Compound  Symmetry  Case  Theory  Remark  Result  measured
cesium iridium hydride (Cs3IrH6)  #225  (110) slab, 12.7 Å thick  DFT (PBEsol)  -  ionization potential 3.2 eV  -
VLi3OF5  #1  iron replacing vanadium (Fe_{V}), sublattice concentration 1/4  DFT (r2SCAN)  -  lattice parameter along the a axis 4.931 Å; cell length b 4.935 Å; length of lattice vector c 5.148 Å; average distance from the dopant atom to the nearest neighboring atom 1.636 Å; lattice volume change on a per-atom basis -0.149 %  -
lanthanum platinum arsenide (La2PtAs)  #63  (010) slab, 11.8 Å thick  WC  doubtful: it includes the strain energy of another functional's geometry  E_surf 0.7 J m⁻²  -
niobium molybdenum aluminum carbide (Nb2MoAlC2)  #156  neutral missing niobium atom (VNb) (site 4 of 4), 48-atom cell, chemical potentials of the pure elements  DFT (PBEsol)  doubtful: the cells may differ in a second way, such as a distortion that only some of them made, so their differences needn't come from the stated change  formation enthalpy 5.6 eV  -
ScInSe2  R3m  Sb substituting for Se (site 1 of 2), 1 in 26  PET-MAD-S 1.6 (machine-learned potential)  -  energy of substitution 2.0 eV  -
rubidium magnesium silver telluride (RbMgAgTe2)  #119  -  SevenNet-0 (machine-learned potential)  -  mean atomic volume 34 Å3/atom  -
fischesserite (AuAg3Se2)  -  phosphorus replacing selenium (PSe), sublattice concentration 1/8  DFT (r2SCAN)  -  calculated widest gap in the density of states around EF 0.287 eV; calculated HOMO-LUMO gap 0.000 eV  undoped AuAg3Se2 (I4132): band gap 0.9 eV (powder, diffuse reflectance)
zirconium palladium antimonide (Zr3Pd4Sb4)  #1  neutral missing palladium atom (VPd) (site 3 of 4), 33-atom cell, chemical potentials of the pure elements  hybrid DFT (HSE06)  doubtful: it includes the strain energy of another functional's geometry  formation enthalpy 1.8 eV  -
CoAu5  P4/mmm  (110) surface, 8.1 Å film  PBEsol+DMFT  -  largest paramagnetic-state d-shell local moment at long times 1.857 μB; max. instantaneous d moment 1.954 μB  -
Sc-Zr-Co compound ScZr2Co  #62  (001) slab, 8.5 Å thick  DFT (r2SCAN)  -  WF 3.9 eV  -
Na2Te3Mo3O16  #5  neutral sodium self-interstitial (Na_{i}), 24 atoms per supercell  DFT (r2SCAN)  doubtful: the cell isn't fully relaxed  net μ_spin per cell 1 μB; max. atomic spin moment ms 0.264 μB  -
Sr3ScTi2O9  P-3m1  neutral Sr vacancy (site 1 of 2), 30-atom cell  HSEsol  -  electronic density of states near the Fermi level (within about 0.4 eV) 0.423 states/eV per atom  -
Ta-Rh-Co compound Ta3RhCo8  #10  -  DFT (r2SCAN)  -  electronic density of states near the Fermi level (within about 0.4 eV) 0.799 states/eV per atom  -
Ga3NAsSb  Cm  -  DFT (r2SCAN)  -  calculated energy gap 0.0 eV  -
Ru-Ir compound Ru3Ir  #194  -  vdW-DF3-opt1  doubtful: it includes the strain energy of another functional's geometry  ΔHf -0.1 eV per atom  -
AuBi  Fm-3m  (110) surface, 18.6 Å film  WC  doubtful: it includes the strain energy of another functional's geometry  E_surf 0.6 J m⁻²  -